r²SCANh+SOC gives FrBiF6 [R-3] a calculated minimum direct energy gap of 4.653 eV. rVV10 predicts that V3PtS3Se5 [P3m1] has a volume per atom of 20.6 Å^3/atom. MACE-MPA-0 (machine-learned potential) gives MgTa2C [P63/mmc] a frequency of the lowest Γ-point optical mode (negative values denote imaginary frequencies) of 31.93 1/cm. PBEsol+SOC gives Ce6Ga2ON [Fm-3m] a calculated VBM–CBM gap of 0.00 eV. hybrid DFT (HSE06) gives BaMg2SbBi [P3m1] a calculated VBM–CBM gap of 1.27 eV. DFT (r2SCAN) gives ZrRuSe [F-43m] (remark: without LO-TO splitting) a highest Γ-point phonon frequency of 216 1/cm. AM05 gives CrB [Cmcm] (+2.25% shear, axes [001] and [010]) a N(E) within ~0.2 eV of EF of 0.670 states/eV per atom, a Fermi velocity averaged over the Fermi surface of 3.386 10⁵ m/s, a strain energy Es of 3.027 meV per atom and a shearing stress of 5.327 GPa. Measurements on S (R-3) find a highest zone-centre phonon of 471 cm⁻¹ (183 K, Raman). vdW-DF3-opt1 gives rhombohedral S [R-3] (remark: without LO-TO splitting) a highest Γ-point phonon frequency of 436 1/cm. hybrid DFT (HSE06) gives NbAu3 [P4/mmm] (remark: doubtful: it includes the strain energy of another functional's geometry) an enthalpy of formation of -0.10 eV atom⁻¹. DFT (PBEsol) predicts that PdSn4 [Ccce] (remark: without LO-TO splitting) has a highest Γ-point phonon frequency of 166 1/cm. mBEEF predicts that Rb2NbSeBr3F2 [Fmm2] has a volume per atom of 31.5 Å^3/atom. r²SCAN+D3(BJ)-ATM predicts that VTi2Se6 [R-3] has an enthalpy of formation of -1.14 eV atom⁻¹. hybrid DFT (HSE06) gives Ba2PtAu [Amm2] (at 1.5 GPa) (remark: without LO-TO splitting) a highest Γ-point phonon frequency of 109 1/cm. WC gives Nd2AuZnSi2 [P-6m2] (at 4 GPa) a magnetic moment of 1.22 Bohr magnetons per atom. DFT (PBEsol) predicts that CuInAg [P21/m] (remark: without LO-TO splitting) has a highest Γ-point phonon frequency of 177 1/cm. Experiment gives P (black phosphorus, Cmce) a band gap of 0.3 eV (bulk). rev-vdW-DF2 predicts that P [Amm2] has a calculated VBM–CBM gap of 0.46 eV.